{"compound": "rock salt NaI", "system": "at 1.5 GPa", "method": "HSE06@PBE", "calculated lowest direct band-gap energy E_dir [eV]": 4.812, "lab value": "NaI (rock salt, Fm-3m) at ambient pressure: band gap = 5.9 eV (mostly low-temperature values)"}
{"compound": "Li2HfWO6", "space_group": "R3", "method": "HSE06@PBE", "calculated lowest direct band-gap energy E_dir [eV]": 4.941}
{"compound": "ordered Cd0.75Zn0.25Se0.5Te0.5", "space_group": "P3m1", "system": "-4.5% uniaxial strain along [0001], other dimensions held", "method": "HSE06@PBE", "calculated lowest direct band-gap energy E_dir [eV]": 0.890}
{"compound": "NaBa2LaTi4O12", "space_group": "P-42m", "system": "on the lattice of NaPb2LaTi4O12", "method": "PBE0", "calculated lowest direct band-gap energy E_dir [eV]": 4.020}
{"compound": "KTlCl2", "space_group": "P-3m1", "method": "GW (G0W0@PBE)", "calculated lowest direct band-gap energy E_dir [eV]": 5.666}
{"compound": "N-phase NaNbO3", "system": "-0.75% uniaxial strain along [0001]", "method": "HSE06@PBE", "calculated lowest direct band-gap energy E_dir [eV]": 4.678, "lab value": "unstrained NaNbO3 (Pbcm): smallest direct gap = 4.45 eV (295 K, spectroscopic ellipsometry)"}
{"compound": "AgI", "space_group": "Fm-3m", "method": "hybrid DFT (HSE06)", "calculated lowest direct band-gap energy E_dir [eV]": 3.731, "lab value": "AgI (P63mc): band gap = 2.8 eV"}
{"compound": "YTaO4", "space_group": "P21", "system": "+0.8% biaxial strain in the (001) plane", "method": "DFT (PBE)", "calculated lowest direct band-gap energy E_dir [eV]": 3.321, "lab value": "unstrained YTaO4 (C2/c): band gap = 5.0 eV (transmittance)"}
{"compound": "ordered Sn0.25Ge0.5Si0.25O2", "space_group": "Cmm2", "method": "HSEsol", "calculated lowest direct band-gap energy E_dir [eV]": 3.994}
{"compound": "WZ InP", "method": "mBJ", "calculated lowest direct band-gap energy E_dir [eV]": 1.457, "lab value": "InP (P63mc): band gap = 1.42 eV (nanostructure, 300 K, photoluminescence)"}
{"compound": "Na2IBr", "space_group": "P4/mmm", "method": "hybrid DFT (HSE06)", "calculated lowest direct band-gap energy E_dir [eV]": 4.923}
{"compound": "Li8S3O", "space_group": "Pm-3m", "method": "PBE0@PBE", "calculated lowest direct band-gap energy E_dir [eV]": 4.736}
{"compound": "YScTa2O8", "space_group": "P2", "system": "+0.75% biaxial strain in the (010) plane", "method": "DFT (LDA)", "calculated lowest direct band-gap energy E_dir [eV]": 4.063}
{"compound": "YSc2In2N5", "space_group": "Cm", "system": "-1% biaxial strain in the (001) plane", "method": "r2SCAN+rVV10", "calculated lowest direct band-gap energy E_dir [eV]": 1.797}
{"compound": "Cu2InAlS4", "space_group": "I-4", "system": "on the lattice of Cu2InAlSe4", "method": "DFT (PBEsol)", "calculated lowest direct band-gap energy E_dir [eV]": 0.204}
{"compound": "Ga4Al2P5As", "space_group": "Pmm2", "method": "optB88-vdW", "calculated lowest direct band-gap energy E_dir [eV]": 1.627}
{"compound": "Ba2AlNbO6", "space_group": "P4/mmm", "system": "on the lattice of Pb2AlNbO6", "method": "HSE06@PBE", "calculated lowest direct band-gap energy E_dir [eV]": 2.633}
{"compound": "LiNiO6Br", "space_group": "P312", "method": "HSEsol", "calculated lowest direct band-gap energy E_dir [eV]": 2.886}
{"compound": "CdGeBr6", "space_group": "R3", "system": "on the lattice of CdSnBr6", "method": "r2SCAN+rVV10", "calculated lowest direct band-gap energy E_dir [eV]": 1.730}
{"compound": "ordered In0.25Sc0.75N", "space_group": "P-6m2", "method": "GW (G0W0@PBE)", "calculated lowest direct band-gap energy E_dir [eV]": 1.807}
{"compound": "ordered W0.5Mo0.5Se2", "space_group": "P-6m2", "system": "+1.2% shear strain between [1-100] and [11-20]", "method": "DFT (PBE)", "calculated lowest direct band-gap energy E_dir [eV]": 1.333, "lab value": "unstrained W0.5Mo0.5Se2 (alloy, P63/mmc): smallest direct gap = 1.56 eV (optical absorption at room temperature)"}
{"compound": "β-cristobalite-type GeO2", "space_group": "I-42d", "method": "r2SCANh", "calculated lowest direct band-gap energy E_dir [eV]": 5.655, "lab value": "GeO2 (rutile, P42/mnm): band gap = 4.6 eV (single crystal, spectroscopic ellipsometry)"}
{"compound": "HfNbNO3", "space_group": "P21", "method": "hybrid DFT (HSE06)", "calculated lowest direct band-gap energy E_dir [eV]": 3.901}
{"compound": "SrAl2PbO6", "space_group": "I-42m", "system": "on the lattice of SrAl2TiO6", "method": "DFT (r2SCAN)", "calculated lowest direct band-gap energy E_dir [eV]": 0.397}
{"compound": "ordered Mg0.5Hg0.5Se0.5Te0.5", "space_group": "R3m", "system": "-3% uniaxial strain along [1-100]", "method": "DFT (r2SCAN)", "calculated lowest direct band-gap energy E_dir [eV]": 0.534}
{"compound": "CaTiO3", "space_group": "Pm-3m", "system": "on the lattice of SrTiO3", "method": "GW (G0W0@PBE)", "calculated lowest direct band-gap energy E_dir [eV]": 3.656, "lab value": "unstrained CaTiO3 (orthorhombic perovskite, Pnma): smallest direct gap = 3.5 eV (Gamma-Gamma, approximate)"}
{"compound": "CSi3O8", "space_group": "Fmm2", "method": "PBE+rVV10L", "calculated lowest direct band-gap energy E_dir [eV]": 5.101}
{"compound": "BaSrHf2O6", "space_group": "Imm2", "method": "DFT (r2SCAN)", "calculated lowest direct band-gap energy E_dir [eV]": 4.443}
{"compound": "In3GaAl2N6", "space_group": "Cm", "system": "-3% uniaxial strain along [100], other dimensions held", "method": "HSE06@PBE", "calculated lowest direct band-gap energy E_dir [eV]": 1.834}
{"compound": "GeSiN2O", "space_group": "Cm", "method": "HSE06@PBE", "calculated lowest direct band-gap energy E_dir [eV]": 4.914}
{"compound": "Mg4ZrSnO8", "space_group": "P2/m", "system": "+4.5% biaxial strain in the (001) plane, other dimensions held", "method": "DFT (PBEsol)", "calculated lowest direct band-gap energy E_dir [eV]": 2.842}
{"compound": "trigonal K1.5Na0.5CrO4", "system": "-2% uniaxial strain along [0001]", "method": "hybrid DFT (HSE06)", "calculated lowest direct band-gap energy E_dir [eV]": 4.291}